Crystal & Space group & Case & Functional & Remark & Result \\
\hline
LaPt2Al & P63/mmc & interstitial He & r2SCAN & - & He–host binding energy for a single guest atom -1.08 eV; volume change on inserting one He atom 4.0 Å3; change in total magnetic moment of the cell on adding one He atom 0.00 μ_B \\
Ag₃Zn₂TaO₆ & C2/m & - & r2SCAN & - & G-modulus 32 GPa; Young modulus 88 GPa \\
Ca₁₇CuMo₅ReO₃₆ & P1 & - & HSE06 & - & calculated Eg^SOC 1.64 eV \\
Ca₄Fe₁₄O₂₅ (101̄7) & R32 & - & r²SCAN+U & may be polar & surface energy σ 1.00 J/m^2 \\
NaYPt₆Ag₂B₂ & P6/mmm & - & r2SCAN & - & E_form -0.61 eV/atom \\
MgTiN₂ & Fd3̄m & - & r2SCAN & - & bulk modulus 219 GPa \\
NiZnAs (100) & Pnma & treated as non-magnetic & r2SCAN & - & surface energy σ 0.84 J/m^2 \\
CaHgC4 & Fmmm & - & r²SCAN+rVV10 & - & crystal elongation from the Wulff construction 1.02; Wulff shape flatness 3.99; surface area fraction of the dominant form on the equilibrium crystal shape 48 %; surface energy weighted by Wulff facet area fractions 0.95 J/m^2; formation energy at a particle size of 5 nm -0.042 eV/atom; sphericity of the equilibrium crystal shape 0.69 \\
SrSi₆N₈ & Pmn2₁ & - & r2SCAN & - & mass per unit volume 3.42 g/cm³; E_compound − E_competing phases 121 meV atom⁻¹; cohesive energy (E_coh) 5.72 eV/atom \\
NdTiO₂N & P2₁2₁2₁ & - & HSE06+D3 & 4f levels left out & calculated electronic band gap 2.83 eV \\
Li₂Sr₃Y₂Mg₁₁N₁₂ & C2/m & - & r2SCAN & - & V/N 13.1 Å³/atom \\
CuPdVO₆ & P4₂nm & - & r2SCAN & - & G-modulus 64 GPa; Young modulus 174 GPa \\
Gd₈Lu₄Al₁₇Si₃O₄₅N₃ & P1 & - & r2SCAN & - & E_compound − E_competing phases 25 meV atom⁻¹ \\
Li₄Sr₂CaGe₂N₆ & Cm & - & PBEsol ΔSCF, scaled to measurement & - & estimated lowest 4f→5d absorption energy of Ce³⁺ 1.96 eV \\
ZrCu₄Cd (100) & F4̄3m & - & r2SCAN & - & electron work function 4.46 eV \\
HfSn₃ & P4₂/mnm & - & PBEsol & - & G-modulus 31 GPa; Young modulus 82 GPa \\